First-principles data

CoCu3Sn6 (P3m1) by MACE-MPA-0 (machine-learned potential) => enthalpy of formation -0.01 eV per atom
Cu2ZnI4 (I-42m), (101) facet, 21.3 Å thick layer by MS-PBEl => ionization energy 5.23 eV
Y2InAlN4 (Pm), neutral Vac_N (site 4 of 4), 32-site supercell by DFT (PBEsol) => average displacement of first-nearest-neighbor atoms away from the defect site -0.076 Å, maximum atomic displacement in the host lattice 0.170 Å
Cs2GeF2Br2Cl2 (Fmmm) by DFT (r2SCAN) => V/N 30.1 Å³ per atom
Cr3Ni (Pm-3n), Pt_Ni, 1/8 substitution by DFT (PBEsol) => N(E) within ~0.4 eV of E_F 1.359 states/eV per atom
Zr6PS9Te2, sheet, close pair by hybrid DFT (HSE06) => electron affinity χ 4.82 eV
La2CdZnAs2O2 (P-4m2), neutral Vac_As, 32-atom simulation cell, with respect to the elemental phases by SevenNet-l3i5+D3(BJ) (machine-learned potential) => defect formation enthalpy ΔH_f 1.01 eV
YNb2Pd9 (I4/mmm), neutral Y_Pd (site 3 of 4), 24-site supercell by DFT (r2SCAN) => average displacement of first-nearest-neighbor atoms away from the defect site 0.042 Å, maximum atomic displacement in the host lattice 0.094 Å
RhCu5 (P4/mmm), (110) surface, 5.5 Å film by hybrid DFT (HSE06) (remark: doubtful) => N(E) within ~0.2 eV of E_F 0.407 states/eV per atom
RbLi2SbBr6 (R-3), Pb_Sb, 1/4 substitution by AM05 => substitution energy E_sub 0.26 eV
wolframite-type MgMoO4 by DFT (PBEsol) => computed energy gap 2.53 eV; vs lab value: MgMoO4 (C2/m): optical gap 4.97 eV (the energy at which the edge's Urbach tails converge, from 100 to 500 K, by optical absorption, on a single crystal)
ScIn3Cr2O12 (Amm2) by LDA+U (remark: doubtful) => electron effective mass m* 1.11 mₑ
YSc2In2N5 (R3m) by DFT (r2SCAN) => cell length a 3.310 Å, unit-cell parameter c 39.74 Å
CaIn2As2O7 (R32), Ir substituting for As, 1 in 6 by DFT (PBEsol) (remark: doubtful) => computed largest E_g near the Fermi energy 1.230 eV, computed E_gap (HOMO-LUMO) 1.230 eV
ordered ZrTe0.5Se0.5 (Amm2) by DFT (PBEsol) => compression modulus 115 GPa
Sc2RuCo (Fm-3m), (110) facet, 8.8 Å thick layer by DFT (PBEsol) => work function 4.03 eV
ordered ScTe0.5S0.5 (P6_3/mmc), (11-20) facet, 7.6 Å thick layer by DFT (r2SCAN) => surface formation energy 0.95 J/m²
Ti2Pt2Cu2InAl (P-4m2), W_Ti (14-fold site), 1/8 substitution by HISS (remark: doubtful) => N(E) within ~0.4 eV of E_F 0.201 states/eV per atom
DyCuOSe (P4/nmm) by DFT (r2SCAN) (remark: not the ground state) => V/N 16.5 Å³ per atom
ZrIrP (Pnma), (100) facet, 6.5 Å thick layer by r²SCAN+SOC (remark: doubtful: the gap is so narrow that the bands may be crossed or inverted) => computed smallest direct gap 0.019 eV
WB (C2/c), Pt_W, 1/14 substitution by SOGGA (remark: doubtful: it includes the strain energy of another functional's geometry) => substitution energy E_sub 1.91 eV
Hf2Nb2CN2 (Imm2), neutral Vac_N (site 1 of 2), 35-site supercell by DFT (r2SCAN) => N(E) within ~0.4 eV of E_F 0.396 states/eV per atom
SrZrP2O8 (P-1), Se_O (site 7 of 8), 1/32 substitution by DFT (r2SCAN) (remark: doubtful: the cell isn't fully relaxed) => computed largest E_g near the Fermi energy 3.518 eV, computed E_gap (HOMO-LUMO) 3.518 eV
Ta2Fe3Co, (10-10) film, about 12 Å thick (on the ordered crystal's own axes) by DFT (r2SCAN) (remark: doubtful) => work function 4.41 eV